Computed values

GGA-PBE predicts that Ta3Mn3Sb2 (Pmm2) has a unit-cell parameter a of 5.076 Å, a lattice parameter b of 5.208 Å, a c of 5.044 Å, a crystal density of 11.85 g/cm^3, a mean NN distance of 2.603 Å and a mean interatomic distance between manganese and its 2 nearest neighbouring atoms of 2.533 Å.
DFT-LDA predicts that Ge_Sn (q = 0) (next to 2 Se and 1 Te) in GeSeSnTe (#6) (32 atoms/cell) has a calculated widest band gap in the vicinity of the Fermi level of 0.519 eV and a calculated electronic gap between occupied and empty levels of 0.519 eV.
r²SCAN gives Bᵢ (q = 0) in Al₆LuTh (#187) (24 atoms/cell) a largest displacement of a host atom of 0.090 Å.
r²SCAN gives the (0 1 0) facet of B₂FeNi (#31) (5.1 Å slab) (remark: doubtful: it includes the strain energy of another functional's geometry) a surface energy γ of 2.59 J m⁻².
As measured, undoped N4Si3 (P31c) has an optical gap of 5.6 eV (powder, diffuse reflectance edge). GGA-PBEsol gives Al_Si (site 2 of 2) in α-N₄Si₃ (#159) (1 of 12 replaced) a calculated widest band gap in the vicinity of the Fermi level of 4.485 eV and a calculated electronic gap between occupied and empty levels of 0.000 eV.
GGA-PBEsol predicts that a neutral As vacancy in Cs2NaAsO4 (P21/m) (32-atom cell) has a mean outward relaxation of the nearest neighbours around the defect of -0.344 Å and a largest displacement of a host atom of 0.835 Å.
PBE+U predicts that BaPbTi2O6 (P4mm) has a calculated E_gap of 2.41 eV.
DFT-LDA gives TaSi (P63/mmc) an atomic volume of 20.1 Å^3/atom.
PBE+D3(BJ) gives the (1 1 0) facet of rock salt ClLi (9.1 Å slab) an EA of 1.65 eV.
Experiment gives MoSSe (P3m1) an optical gap of 1.68 eV (film, 1 layer, photoluminescence). HSE06@PBE gives V_Se (q = 0) (site 4 of 4) in MoSSe (#156) (36 atoms/cell) a calculated widest band gap in the vicinity of the Fermi level of 0.723 eV and a calculated electronic gap between occupied and empty levels of 0.723 eV.
r²SCAN+rVV10 gives N₂TaV (#44) (remark: doubtful) a DOS within ~0.2 eV of EF of 0.066 states/eV per atom.
r²SCAN gives V_Hf (q = 0) in HfNb₂Si₄Ti (#160) (32-atom supercell, elemental reference states) a formation energy of 3.48 eV.
GGA-PBE gives a neutral Li interstitial in SnSi4C5 (R3m) (30-atom cell, from the pure elements) (remark: doubtful) a formation energy of 2.02 eV.
rev-vdW-DF2 gives epsilon-MoO₃ a mean layer spacing of 7.060 Å.
r²SCAN+rVV10 predicts that CHfN₂Zr₂ (#164) has a DOS within ~0.4 eV of EF of 0.278 states/eV per atom.
GGA-PBEsol predicts that Li2MnO2F (Cc) has a magnetic moment per atom of 0.67 μB/atom.
PBE0@PBE predicts that the (11-20) surface of CdZnTe2 (P3m1) (4.4 Å film) has an EA of 2.60 eV.
GGA-PBEsol predicts that Ca₂HfO₆Zr (#160) has an electron effective mass of 0.46 m0.
CHGNet 0.3.0+D3(BJ) (machine-learned potential) predicts that the (1 0 0) facet of GeN₄Si₂ (#11) (13.5 Å slab) has a surface energy γ of 1.76 J m⁻².
vdW-DF-C09 predicts that CNNbTi (#2) has a DOS within ~0.4 eV of EF of 0.350 states/eV per atom.
EAM (force field) predicts that AgAl₃Cu (#156) has a second-order elastic constant C11 of 55.10 GPa, a second-order elastic constant C12 of 94.14 GPa, a second-order elastic constant C13 of 60.58 GPa, a second-order elastic constant C33 of 120.0 GPa and a second-order elastic constant C44 of 5.38 GPa.
GGA-PBE gives a neutral Ni-on-Co antisite (next to 6 Co, 4 Mn and 2 Ni) in MnCo2Ni (Pmm2) (32-atom cell) a DOS within ~0.4 eV of EF of 1.407 states/eV per atom, a spin polarization P close to the Fermi level of 1.01 %, a total magnetic moment per cell of 44.64 μB and a maximum atom-resolved spin moment of 2.424 μB.
MACE-MPA-0 (machine-learned potential) predicts that Sn substituting for Si in B20 CoSi (P213) (1 in 16) has a ΔE_sub of 2.46 eV.
GGA-PBEsol predicts that O_N (next to 1 Mg and 3 Sn) in MgN₂Sn (#156) (dopant: O, 25%) has a unit-cell parameter a of 3.497 Å, a c of 5.464 Å, an average bond length at the dopant site (4 nearest neighbors) of 2.162 Å and a per-atom volume change ΔV/V0 of 3.058 %.
GGA-PBEsol gives the (11-20) surface of TaCu (R-3m) (9.7 Å film) a mean NN distance of 2.598 Å, a slab thickness between the outermost nuclei of 8.007 Å and a shortest interatomic distance of 2.527 Å.
When C (Fd-3m) is measured, the longitudinal speed of sound is 18.1 km/s (diamond, 298 K), the transverse speed of sound is 12.3 km/s (diamond, derived from measured elastic constants) and the Debye temperature is 2230 K (compiled low-temperature limit). GFN1-xTB (tight binding) predicts that C (Fd-3m) has a longitudinal wave velocity of the polycrystalline aggregate of 18.36 km s⁻¹, a polycrystalline transverse sound velocity of 11.91 km s⁻¹ and a Debye temperature from elastic constants of 2195 K.
Experimentally, the (111) surface of Rh (Fm-3m) has a work function of 5.46 eV (single crystal, (111) face, recommended value from a review of measurements). GGA-PBEsol predicts that the (1 1 1) facet of Rh (11.1 Å slab) has a work function of 5.31 eV.
vdW-DF2 predicts that PbS₂Se₂Sn₃ (#123) (remark: doubtful: the cell and its end members may not have kept one structure) has an energy relative to the composition-weighted average of Sn₃PbSe₄ and Sn₃PbS₄ in their Pm3̄m forms of 15.39 meV per atom.
PBE+D3 gives the (112̄0) facet of ordered ZnS₀.₅Te₀.₅ (#160) (8.2 Å slab) an EA of 3.29 eV.
r²SCAN predicts that V_Ni (q = 0) in KNi₂Se₂ (#139) (25 atoms/cell) has a DOS within ~0.4 eV of EF of 1.023 states/eV per atom.
GGA-PBEsol predicts that the (1 0 0) facet of CGeSi₂ (#31) (6.7 Å slab) has an ionization potential (IP) of 4.98 eV.
GGA-PBEsol gives AsB₂In₂P₃ (#6) a unit-cell parameter a of 6.390 Å, a lattice parameter b of 3.683 Å and a c of 6.652 Å.